First-principles data

Within MACE-MPA-0 (machine-learned potential), rhombohedral Cu$_3$CrTe$_3$Se (R3m) is found to have a shear modulus (Hill average) of 14.03 GPa, a Young's modulus (Hill average) of 35.23 GPa, a highest zone-centre vibration of the computed cell of 292.1 cm⁻¹, an energy of mixing from CrCu3Se4 and CrCu3Te4 in the P-43m structure of -3.95 meV/atom, a Poisson's ratio (Hill average) of 0.255 and a longitudinal speed of sound in a polycrystal of 2.750 km/s. Within r2SCAN, trigonal HgMg$_2$SSe$_2$ (P3m1) is found to have a volume of 26 Å³/atom. Hf2AuAg3 (P4mm) was studied in PET-OMat-S (machine-learned potential), where its lowest optical phonon at the zone centre (negative if imaginary) equals 70.46 cm⁻¹. Within PBEsol, rhombohedral Ge$_9$Sn$_5$ (R3m) is found to have a bulk modulus of 55 GPa. Within r2SCAN, α-VSr$_2$O$_4$ (+2.4% biaxial strain in the (100) plane, other dimensions held) (remark: without LO-TO splitting) is found to have a top optical phonon of 542 cm-1. Measurements on unstrained VSr2O4 (I4/mmm) find a highest zone-centre phonon of 605 cm⁻¹ (polycrystal, 280 K, Lorentz fit to infrared reflectivity). Within EAM (force field), Co10TiAl (Imm2) is found to have a bulk modulus of 163 GPa. Within BEEF-vdW, tetragonal ZnRb$_2$GeSe$_4$ (I-42m) is found to have a bulk modulus of 19 GPa. LiFeCl6 (P-1) was studied in PET-OMat-S (machine-learned potential), where its volume equals 22 Å³/atom. Within SevenNet-0 (machine-learned potential), hexagonal ZrAs (P6$_3$/mmc) (started as NiAs type) is found to have a volume of 21 Å³/atom. Within r2SCAN, coesite (SiO2) (C2/c) (+1% biaxial strain in the (010) plane) is found to have an energy relative to the unstrained cell of 1.784 meV/atom and a mean in-plane stress, positive in tension of 2.486 GPa. tetragonal Mg$_2$Be$_2$SeTe$_3$ (P-4m2) was studied in PBEsol, where its lowest optical phonon at the zone centre (negative if imaginary) equals 31.83 cm⁻¹, its mean electronic relative permittivity equals 6.465 and its long-wavelength refractive index (mean over directions) equals 2.543. chalcopyrite-type ZnSiP$_2$ (at 5 GPa) was studied in PBEsol (remark: doubtful), where its mean electronic relative permittivity equals 10.78 and its long-wavelength refractive index (mean over directions) equals 3.283. When ZnSiP2 (I-42d) at ambient pressure is measured, the electronic permittivity is 9.68 (along c, 300 K, infrared reflectivity) and the refractive index is 3.31 (at 600 nm, in the basal plane, 300 K).